Computed values

DFT-LDA predicts that h-boron nitride has an average volume per atom of 9 Å^3/atom. In the lab, it shows a volume of 9.04 Å³/atom (diffraction).
vdW-DF-C09 gives rock-salt rubidium fluoride (+1% uniaxial strain along [001]) an average volume per atom of 22 Å^3/atom. In the lab, unstrained RbF (Fm-3m) shows a volume of 22.43 Å³/atom (diffraction).